Calculated properties

When Ag<sub>3</sub>AsSe<sub>3</sub> in R3c (-0.75% biaxial strain in the (0001) plane) is calculated with vdW-DF, the theoretical smallest direct gap is 1.339 eV.
When Sc2TaNbN4O2 in Pm is calculated with B3LYP, the theoretical smallest direct gap is 3.938 eV.
We ran hybrid DFT (HSE06) on Bi<sub>2</sub>SbS<sub>2</sub> in C2/m (on the lattice of Bi2AsS2) and found that its theoretical smallest direct gap is 0.402 eV.
We ran hybrid DFT (HSE06) on wurtz-stannite MgCu<sub>2</sub>SiS<sub>4</sub> (+1.5% biaxial strain in the (100) plane) and found that its theoretical smallest direct gap is 3.022 eV, its energy relative to the unstrained cell is 2.993 meV/atom and its mean in-plane stress, positive in tension is 1.745 GPa. Experimentally, unstrained MgCu2SiS4 (orthorhombic, Pmn21) has a band gap of 3.2 eV.
We ran r2SCANh on MgAl2GeO6 in P-3m1 (-0.8% biaxial strain in the (0001) plane) and found that its theoretical smallest direct gap is 1.710 eV.
When AuCl<sub>3</sub> in P2<sub>1</sub>/c (at 4 GPa) is calculated with mBJ, the theoretical smallest direct gap is 1.825 eV.
When Ti<sub>2</sub>Pt<sub>2</sub>InSb in I-42d (+1.2% biaxial strain in the (001) plane) is calculated with AK13, the theoretical smallest direct gap is 0.876 eV.
When MgTiCl<sub>6</sub> in R-3 is calculated with DFT-PBEsol, the theoretical smallest direct gap is 1.941 eV.
We ran DFT-PBEsol on AgAlS<sub>2</sub> in P3m1 (-0.5% uniaxial strain along [11-20]) and found that its theoretical smallest direct gap is 1.859 eV. Measurements on unstrained AgAlS2 (I-42d) find a band gap of 3.13 eV (single crystal, room-temperature gap).
We ran HSE06+D3 on C20H17ClN2O4 in P1 and found that its theoretical smallest direct gap is 4.286 eV.
When Cu<sub>4</sub>ScInAl<sub>2</sub>S<sub>4</sub>Se<sub>4</sub> in C2 (+2% biaxial strain in the (100) plane) is calculated with hybrid DFT (HSE06), the theoretical smallest direct gap is 2.043 eV.
When pyrite-type ZnO<sub>2</sub> (-1.5% uniaxial strain along [111]) is calculated with DFT (LDA), the theoretical smallest direct gap is 2.514 eV.
When C<sub>20</sub>H<sub>12</sub>N<sub>4</sub>S<sub>4</sub> in C2/c (at 3 GPa) is calculated with DD-RSH-CAM, the theoretical smallest direct gap is 2.299 eV.
When Mg2Cd8S6TeSe3 in Pm is calculated with HSEsol, the theoretical smallest direct gap is 1.553 eV.
We ran B3LYP on MoS3 in Pnma (+2.4% biaxial strain in the (001) plane, other dimensions held) and found that its theoretical smallest direct gap is 2.390 eV.
When CS<sub>2</sub> in P4<sub>2</sub>/mnm is calculated with rVV10, the theoretical smallest direct gap is 2.662 eV.
We ran DFT (r2SCAN) on SnC in P6<sub>3</sub>mc (+1.6% uniaxial strain along [11-20]) and found that its theoretical smallest direct gap is 0.972 eV.
We ran HSE06+D3 on C<sub>7</sub>H<sub>9</sub>N in C2/c and found that its theoretical smallest direct gap is 5.077 eV.
When SrLu2HfO6 in R-3 is calculated with hybrid DFT (HSE06), the theoretical smallest direct gap is 5.715 eV and the hole mass (harmonic mean over directions) is 3.175 m_e.
We ran DD-r2SCANH on InAlS<sub>2</sub>Se in Cmc2<sub>1</sub> (+1.5% biaxial strain in the (010) plane) and found that its theoretical smallest direct gap is 3.048 eV.
When C<sub>2</sub>H<sub>4</sub>As<sub>4</sub> in Cc is calculated with rVV10, the theoretical smallest direct gap is 1.644 eV.
When RbCl2 in I4/mmm (+1.5% biaxial strain in the (110) plane) is calculated with hybrid DFT (HSE06), the theoretical smallest direct gap is 4.297 eV, the energy relative to the unstrained cell is 1.047 meV/atom and the mean in-plane stress, positive in tension is 0.280 GPa.
When CBr<sub>2</sub>S<sub>4</sub> in Pna2<sub>1</sub> is calculated with GW (G0W0 from r2SCAN), the theoretical smallest direct gap is 3.427 eV.
When 3C-SiC is calculated with PBE0, the theoretical smallest direct gap is 6.553 eV. In experiments on it, the smallest direct gap is 6.0 eV (cubic, 300 K).